Computed values

monoclinic PbSnSTe (C2/m) was studied in PET-MAD-S 1.6 (machine-learned potential), where its average volume per atom equals 30 Å³ per atom. Within PBEsol, beta-SiC is found to have a one-third of the trace of the high-frequency dielectric tensor of 7.042, a direction-averaged n(0) of 2.654 and a birefringence (n_e − n_o) of 0.000. Measurements on SiC (F-43m) find an electronic permittivity of 6.52 (3C, 300 K) and a refractive index of 2.6 (zincblende). Measurements on SiC (moissanite, P63mc) find a size of the birefringence of 0.043 (synthetic). Within PBE, monoclinic InGaO3 (Cm) (uniaxially strained by +1% along [010]) is found to have an average volume per atom of 13 Å³ per atom. In the lab, unstrained InGaO3 (P63/mmc) shows a volume of 11.42 Å³/atom (diffraction). Within GFN1-xTB (tight binding), trigonal ordered Si0.0625Ge0.9375 (P3m1) ((0001) in-plane biaxial strain of +2%) is found to have an average volume per atom of 25 Å³ per atom. monoclinic TaPtSe4 (P2/m) was studied in r2SCAN (remark: doubtful: it includes the strain energy of another functional's geometry), where its E_f equals -0.6 eV/atom. hexagonal Al2B2N3P (P-6m2) was studied in r2SCAN+D3(BJ), where its electron band mass equals 0.25 m₀. Within PBE, cubic TlPbI3 (Pm-3m) (2 GPa) (remark: without LO-TO splitting) is found to have a highest Γ-point phonon frequency of 110 1/cm. tetragonal InGaB2N4 (P-42m) was studied in PBE, where its bulk modulus B equals 222 GPa. rhombohedral Li2RhPtGa4 (R-3m) ((0001) in-plane biaxial strain of +2%) was studied in PBE, where its average volume per atom equals 15 Å³ per atom. Within PBE, α-MnS (Fm-3m) (+2.4% biaxial strain in the (001) plane, other dimensions held) (remark: not the ground state) is found to have a mean nearest-neighbour distance of 2.551 Å, a minimum first-shell distance around Mn of 2.551 Å and a longest Mn–X distance (X = first-shell neighbor) of 2.613 Å. InGaSe2 (P-6m2) was studied in PET-OMAD-S+D3(BJ) (machine-learned potential), where its E_f equals -0.5 eV/atom. monoclinic La4Y2O9 (C2/m) (5 GPa) was studied in r2SCAN, where its directional harmonic mean hole mass ⟨1/m_h*⟩⁻¹ equals 1.641 m₀. hexagonal Au2In (P63/mmc) was studied in PBE, where its density of states N(E) averaged over approximately E_F ± 0.2 eV equals 0.277 states/eV per atom. Within PBEsol, FePtNi2 (Pmma) (+1.2% uniaxial strain along [100]) is found to have a longest Fe–X distance (X = first-shell neighbor) of 2.769 Å and a ⟨ε_⊥⟩ of -0.368 %. rutile HfO2 (uniaxially strained by -3% along [100]) was studied in PBEsol, where its average volume per atom equals 12 Å³ per atom. Measurements on unstrained HfO2 (P21/c) find a volume of 11.53 Å³/atom (diffraction). orthorhombic MnNi (Amm2) was studied in optB88-vdW, where its maximum local spin moment equals 2.313 μB. rhombohedral Zr3Si3N8 (R3) was studied in MACE-MPA-0+D3(BJ) (machine-learned potential), where its polycrystalline shear modulus in the Voigt-Reuss-Hill approximation equals 70.45 GPa, its E_VRH equals 182.0 GPa, its C11 equals 251.4 GPa, its C12 equals 96.79 GPa, its C13 equals 86.42 GPa and its C33 equals 269.6 GPa. hexagonal ordered Ta0.25Nb0.75C (P-6m2) was studied in PBEsol, where its density equals 8.153 g/cm^3, its mean nearest-neighbour distance equals 2.132 Å, its cell length a equals 3.692 Å, its lattice constant c equals 8.758 Å and its mean bond length between the C site and its 4 nearest neighbours equals 2.145 Å. Within PBEsol, orthorhombic CoFe (Cmmm) (6 GPa) is found to have a density of states N(E) averaged over approximately E_F ± 0.2 eV of 0.939 states/eV per atom, a Fermi velocity averaged over the Fermi surface of 3.541 10⁵ m/s, a spin polarization around the Fermi energy of -58.94 % and a maximum local spin moment of 2.473 μB. As measured, Fe0.5Co0.5 (alloy) at ambient pressure has an ordered moment of 2.9 μB (for Fe, neutron diffraction). Within PBEsol+U, cubic BaTiO3 (Pm-3m) (+2% biaxial strain in the (001) plane) (remark: doubtful) is found to have a directional harmonic mean hole mass ⟨1/m_h*⟩⁻¹ of 1.116 m₀. monoclinic Zn2CdGa2GeO8 (Cm) (uniaxially strained by -1.5% along [010]) was studied in PBE, where its cell length a equals 17.73 Å, its cell length b equals 3.151 Å, its lattice constant c equals 5.853 Å, its density equals 5.940 g/cm^3, its mean nearest-neighbour distance equals 1.969 Å and its minimum first-shell distance around Ga equals 1.861 Å. Within PBE, monoclinic BaSrTi2O6 (Cm) (+3.6% shear deformation between [100] and [010]) is found to have a strain energy of 0.691 meV/atom and a stress in shear of 0.673 GPa. Within r2SCAN, rock-salt LaAs (Fm-3m) (-3.6% biaxial strain in the (001) plane, other dimensions held) is found to have a calculated bandgap energy of 0.0 eV. Within PET-OMAD-S (machine-learned potential), monoclinic ordered Ta0.5Nb0.5P (Cm) (remark: without LO-TO splitting) is found to have a highest Γ-point phonon frequency of 414 1/cm.